Calculated properties

Calculations on Ga2AlP3 (space group C2221) with r²SCAN+D4+SOC yield a calculated minimum direct energy gap of 1.894 eV.

Calculations on ScVO3 (space group R3c) with DFT-PBEsol yield a total magnetic moment per atom of 0.40 μB/atom.

Calculations on C15 LaMg$_{2}$ with DFT-PBEsol yield a volume of 27.3 A^3/atom. Experimentally, LaMg2 (Fd-3m) has a volume of 28.49 Å³/atom (295 K, diffraction).

With HSE03+SOC, we obtain for LaLu$_{2}$Zn (space group P4mm) (lattice parameters set to LaSc$_{2}$Zn values) a near-Fermi-level density of states (DOS, window half-width ≈ 0.2 eV) of 0.865 states/eV per atom and an average v$_{F}$ of 3.027 10⁵ m/s.

With DFT-r2SCAN, we obtain for tetragonal rutile vanadium dioxide (+1% uniaxial deformation along [110]) a near-Fermi-level density of states (DOS, window half-width ≈ 0.2 eV) of 0.457 states/eV per atom, a spin polarization around the Fermi energy of 100 %, a maximum atom-resolved spin moment of 0.974 Bohr magnetons, a strain energy of 1.402 meV per atom and an applied uniaxial stress (σ > 0 for tension) of 4.561 GPa.

Calculations on CoNi$_{5}$ (space group P$\bar{6}$2m) (lattice parameters set to CoPd$_{5}$ values) with DFT-r2SCAN yield a near-Fermi-level density of states (DOS, window half-width ≈ 0.2 eV) of 1.454 states/eV per atom, a spin polarization around the Fermi energy of -78.19 % and a maximum atom-resolved spin moment of 2.266 Bohr magnetons.

With DFT-PBEsol, we obtain for vacancy-ordered double perovskite cesium tellurium chloride a lowest ω$_{opt}$(Γ) (< 0 if imaginary) of 44.04 cm-1.

With LDA (VWN), we obtain for InN$_{2}$Sc (space group P$\bar{4}$m2) (remark: doubtful: it includes the strain energy of another functional's geometry) a mixing energy relative to InN and ScN in the F$\bar{4}$3m structure of 7.268 meV per atom.